{"formula": "orthorhombic Cu2CdSiSe2Te2", "sg": "Fmm2", "case": "Ag_Cu, 10% Ag-doped", "xc": "hybrid DFT (HSE06)", "calculated widest DOS gap near the Fermi level EF [eV]": 1.175, "calculated energy gap between occupied and unoccupied states [eV]": 1.175}
{"formula": "Bi2In3SbTe9", "case": "2D sheet", "xc": "DFT (r2SCAN)", "calculated widest DOS gap near the Fermi level EF [eV]": 0.465, "calculated energy gap between occupied and unoccupied states [eV]": 0.465}
{"formula": "Cd5SSeTe3", "sg": "P1", "xc": "DFT (r2SCAN)", "calculated widest DOS gap near the Fermi level EF [eV]": 0.808, "calculated energy gap between occupied and unoccupied states [eV]": 0.808}
{"formula": "monoclinic Ba2HgO2Br2", "sg": "C2/m", "case": "Te_Br, 1/8 substitution", "xc": "hybrid DFT (HSE06)", "calculated widest DOS gap near the Fermi level EF [eV]": 2.251, "calculated energy gap between occupied and unoccupied states [eV]": 1.178, "net spin magnetic moment per cell [Bohr magnetons]": 1, "largest atomic spin magnetic moment [Bohr magnetons]": 0.585}
{"formula": "triclinic BaPdI4O12", "sg": "P1", "case": "Sn_I (site 3 of 4), 8.33% Sn-doped", "xc": "DD-RSH-CAM", "remark": "doubtful", "calculated widest DOS gap near the Fermi level EF [eV]": 2.804, "measured": "undoped BaPdI4O12 (P1): band gap 1.97 eV (UV-vis diffuse reflectance)"}
{"formula": "orthorhombic TlSn2Br5", "sg": "Fmmm", "xc": "hybrid DFT (HSE06)", "calculated widest DOS gap near the Fermi level EF [eV]": 2.990, "calculated energy gap between occupied and unoccupied states [eV]": 2.990}
{"formula": "zinc-blende InSb", "sg": "F-43m", "case": "Sc_In, 1/16 substitution", "xc": "DFT (r2SCAN)", "calculated widest DOS gap near the Fermi level EF [eV]": 0.393, "calculated energy gap between occupied and unoccupied states [eV]": 0.393, "measured": "undoped InSb (cubic, F-43m): band gap 0.18 eV (300 K)"}
{"formula": "monoclinic Ga6P5Sb", "sg": "Cm", "xc": "DD-r2SCANH", "calculated widest DOS gap near the Fermi level EF [eV]": 1.159, "calculated energy gap between occupied and unoccupied states [eV]": 1.159}
{"formula": "orthorhombic Ba2VN3", "sg": "Cmcm", "case": "S_N (6-fold site), 1/18 substitution", "xc": "hybrid DFT (HSE06)", "calculated widest DOS gap near the Fermi level EF [eV]": 0.958, "calculated energy gap between occupied and unoccupied states [eV]": 0.404, "net spin magnetic moment per cell [Bohr magnetons]": 1, "largest atomic spin magnetic moment [Bohr magnetons]": 0.284}
{"formula": "trigonal Zn3Se2Te", "sg": "P3m1", "xc": "hybrid DFT (HSE06)", "calculated widest DOS gap near the Fermi level EF [eV]": 1.536, "calculated energy gap between occupied and unoccupied states [eV]": 1.536}
{"formula": "GaSb-I", "case": "Mn_Ga, 1/16 substitution", "xc": "hybrid DFT (HSE06)", "calculated widest DOS gap near the Fermi level EF [eV]": 0.594, "calculated energy gap between occupied and unoccupied states [eV]": 0.000, "largest atomic spin magnetic moment [Bohr magnetons]": 4.324, "measured": "undoped GaSb (zincblende, F-43m): band gap 0.73 eV (300 K)"}
{"formula": "monoclinic Sr2MgZnBi4", "sg": "C2", "xc": "r2SCANh+SOC", "calculated widest DOS gap near the Fermi level EF [eV]": 0.465, "calculated energy gap between occupied and unoccupied states [eV]": 0.465}
{"formula": "triclinic Cs2Se2O5", "sg": "P1", "case": "neutral V_O (site 4 of 5), 27-site supercell", "xc": "hybrid DFT (HSE06)", "calculated widest DOS gap near the Fermi level EF [eV]": 3.199, "calculated energy gap between occupied and unoccupied states [eV]": 3.199}
{"formula": "monoclinic Ba2Sn3S8", "sg": "C2/m", "case": "As_S (site 2 of 3), 1/16 substitution", "xc": "hybrid DFT (HSE06)", "calculated widest DOS gap near the Fermi level EF [eV]": 1.264, "calculated energy gap between occupied and unoccupied states [eV]": 1.264, "net spin magnetic moment per cell [Bohr magnetons]": 1, "largest atomic spin magnetic moment [Bohr magnetons]": 0.410}
{"formula": "Na2ZnGe2Se6", "sg": "Fmmm", "case": "Li substituting for Zn, 1 in 4", "xc": "hybrid DFT (HSE06)", "calculated widest DOS gap near the Fermi level EF [eV]": 2.367, "calculated energy gap between occupied and unoccupied states [eV]": 0.000, "measured": "undoped Na2ZnGe2Se6 (tetragonal): band gap 2.36 eV"}
{"formula": "InGaAl2P4", "sg": "P2221", "xc": "rSCAN", "calculated widest DOS gap near the Fermi level EF [eV]": 1.807, "calculated energy gap between occupied and unoccupied states [eV]": 1.807}
{"formula": "CsRbMg2Sb2", "sg": "P4mm", "xc": "TASK", "calculated widest DOS gap near the Fermi level EF [eV]": 2.398, "calculated energy gap between occupied and unoccupied states [eV]": 2.398}
{"formula": "post-perovskite MgGeO3", "sg": "Cmcm", "case": "Ta_Mg, 1/6 substitution", "xc": "hybrid DFT (HSE06)", "remark": "doubtful: a hybrid seldom loses a moment, so this one has probably kept a false state from its start", "calculated widest DOS gap near the Fermi level EF [eV]": 1.471, "calculated energy gap between occupied and unoccupied states [eV]": 0.000, "net spin magnetic moment per cell [Bohr magnetons]": 0.000, "largest atomic spin magnetic moment [Bohr magnetons]": 0.000, "measured": "undoped MgGeO3 (Pbca): optical gap 5.68 eV (polycrystal, 295 K, diffuse reflectance)"}
{"formula": "Al5NP4", "sg": "I-4", "case": "neutral Al vacancy (next to 4 P), 30-atom cell", "xc": "hybrid DFT (HSE06)", "calculated widest DOS gap near the Fermi level EF [eV]": 1.044, "calculated energy gap between occupied and unoccupied states [eV]": 1.044, "net spin magnetic moment per cell [Bohr magnetons]": 3, "largest atomic spin magnetic moment [Bohr magnetons]": 0.286}
{"formula": "tetragonal KFeO2", "sg": "I-42d", "xc": "hybrid DFT (HSE06)", "calculated widest DOS gap near the Fermi level EF [eV]": 4.623, "calculated energy gap between occupied and unoccupied states [eV]": 4.623, "largest atomic spin magnetic moment [Bohr magnetons]": 3.870, "measured": "KFeO2 (Pbca): ordered moment 3.91 μB (for Fe)"}
{"formula": "K2RuF2Cl4", "sg": "C2/m, No. 12", "case": "substitutional Rb impurity at the K site, 1/8 substitution", "xc": "HSE12", "remark": "doubtful", "calculated widest DOS gap near the Fermi level EF [eV]": 2.861}
{"formula": "monoclinic NaYP2O7", "sg": "P2_1", "case": "Zn_Na, 1/4 substitution", "xc": "hybrid DFT (HSE06)", "calculated widest DOS gap near the Fermi level EF [eV]": 3.365, "calculated energy gap between occupied and unoccupied states [eV]": 1.841, "net spin magnetic moment per cell [Bohr magnetons]": 1, "largest atomic spin magnetic moment [Bohr magnetons]": 0.318}
{"formula": "monoclinic ordered Sn0.125Si0.875C", "sg": "C2", "xc": "GW (G0W0 from r2SCAN)", "calculated widest DOS gap near the Fermi level EF [eV]": 2.242, "calculated energy gap between occupied and unoccupied states [eV]": 2.242}
{"formula": "orthorhombic SrPtH4", "sg": "Immm", "xc": "HSE12s", "calculated widest DOS gap near the Fermi level EF [eV]": 2.469, "calculated energy gap between occupied and unoccupied states [eV]": 2.469}